At the revTPSS level, α-Ti3SiC2 shows a formation energy of -0.96 eV/atom.

According to HSEsol, alpha-Li3BO3 has a static dielectric constant of 6.6. Experimentally, it has a static permittivity of 5 (ceramic, approximate value, microwave frequency).

According to HSEsol, PtSe2 [P-3m1] (remark: without LO-TO splitting) has a highest zone-center phonon frequency of 245 cm-1.

According to B3LYP, L21 GaHfNi2 has a net magnetic moment of 0.06 μB/atom.

At the HISS level, tetragonal MoBaO4 (r2SCAN-optimized structure) shows a calculated least direct gap of 6.31 eV. In the lab, it shows an optical gap of 4.47 eV (scheelite, powder, ball-milled 30 min at 850 rpm, crystallite size 27 nm, UV-Vis absorption).

According to HSE06, corrected for spin-orbit coupling, NaI [Fm-3m] has a calculated band gap of 4.29 eV. As measured, it has a band gap of 5.9 eV (at an uncertain temperature).

At the HSEsol level, cyanospinel K2CdC4N4 shows an isotropic shear modulus of 3.47 GPa, an isotropic Young's modulus of 9.72 GPa, an isotropic Poisson's ratio of 0.399, an elastic constant C11 of 22.0 GPa, an elastic constant C12 of 13.1 GPa and an elastic constant C13 of 13.1 GPa.

According to GGA-PBEsol, Magnéli phase V4O7 has a volume of 9.8 Å³/atom. Measurements on it find a volume of 9.82 Å³/atom (diffraction).

According to r2SCAN meta-GGA, Ag2KPS4 [I-42m, No. 121] has a calculated least direct gap of 2.09 eV.

According to r2SCAN+D3, alpha-Zn3P2 has a longitudinal speed of sound of 5.25 km/s, a transverse speed of sound of 2.91 km/s and a Debye temperature of 367 K. In experiments on it, the longitudinal speed of sound is 5181 m/s, or 5.181 km/s (polycrystal, ultrasonic), the transverse speed of sound is 2501 m/s (polycrystal, ultrasonic) and the Debye temperature is 284 K (300 K).

According to r2SCANh, hexagonal GaPtMn [P63/mmc, No. 194] has a formation energy of -0.74 eV/atom.

According to rVV10, spinel Ge3N4 has a lattice constant a of 8.385 Å. Experimentally, Ge3N4 (Fd-3m) has a = 8.213 Å (γ, spinel).

According to AM05, CeRhIn5 [P4/mmm] has a volume of 22.7 Å³/atom.

According to B3LYP, sanmartinite (WZnO4) (remark: of the electrons alone, at long wavelengths) has a refractive index of 2.11 and a birefringence of 0.160. Measurements on it find a refractive index of 2.19 (single crystal, at 633 nm).

According to rev-vdW-DF2, Nb2Bi2SrO9 [Cmc21, No. 36] has a formation energy of -2.46 eV/atom.

According to DFT-LDA, beta-PbF2 has an electronic permittivity of 3.46. In the lab, it shows an electronic permittivity of 2.9 (fluorite, approximate value).

At the HSE06 hybrid DFT level, MoNa2O4 [Fd-3m, No. 227] shows a volume of 13.5 Å³/atom. When MoNa2O4 (Fd-3m) is measured, the volume is 13.50 Å³/atom (298 K, diffraction).

At the PBE+D3 level, α-Li2O shows an isotropic shear modulus of 78.7 GPa, an isotropic Young's modulus of 183 GPa, an isotropic Poisson's ratio of 0.161, an elastic constant C11 of 220 GPa, an elastic constant C12 of 24.9 GPa and an elastic constant C13 of 24.9 GPa. In experiments on Li2O (Fm-3m), the Young's modulus is 140 GPa (ceramic), the C11 is 216 GPa and the C12 is 25 GPa.

At the MS2 level, Mn2SiO4 [Pnma, No. 62] shows a formation energy of -2.12 eV/atom. In the lab, it shows a formation enthalpy of -1730 kJ/mol (orthorhombic, 298 K).

According to HSE06 hybrid DFT, Tl3PS4 [Pnma] has a calculated band gap of 3.06 eV. When it is measured, the band gap is 2.0 eV (from S K emission and absorption edges, error 0.2 eV, X-ray emission and absorption).

According to RPBE, CsSc(SeO3)2 [Pnma] (remark: it relaxed far from the starting structure) has a volume of 19.9 Å³/atom. In experiments on CsSc(SeO3)2 (Pnma), the volume is 17.12 Å³/atom (298 K, diffraction).

According to B3LYP, cubic Gd2O3 has a net magnetic moment of 0.00 μB/atom.

According to r2SCAN+D4, Zr2SnC MAX phase [P63/mmc] has an elastic constant C33 of 251 GPa, an elastic constant C44 of 97.7 GPa and an elastic constant C66 of 87.4 GPa.

At the vdW-DF2 level, scheelite-type MoSrO4 shows a calculated least direct gap of 3.50 eV.